According to DFT (PBE), LaRhO3 in R-3c (on the lattice of LaCoO3) has an average nearest-neighbor distance ⟨dNN⟩ of 2.041 Å and a mean bond length between the Rh site and its 6 nearest neighbours of 1.982 Å.
According to r2SCAN meta-GGA, cubic tungsten dinitride in Fd-3m (+4.5% [001] uniaxial strain) has an atomic volume of 25.9 Å³/atom. As measured, unstrained WN2 (R-3m) has a volume of 13.18 Å³/atom (diffraction).
According to DFT (PBE), rhombohedral ordered GaAs0.4Sb0.6 in R3m (-1.5% [0001] uniaxial strain) has a length of lattice vector a of 4.285 Å, a cell length c of 51.41 Å, a mass density of 5.263 g cm⁻³, an average nearest-neighbor distance ⟨dNN⟩ of 2.568 Å, a shortest As–X distance (X in the first shell) of 2.468 Å and a largest As–ligand distance in the first coordination shell of 2.576 Å.
At the HSEsol level, rhombohedral F1 Mn2 N1 in R-3m (remark: not the ground state) shows a calculated band gap of 0.00 eV.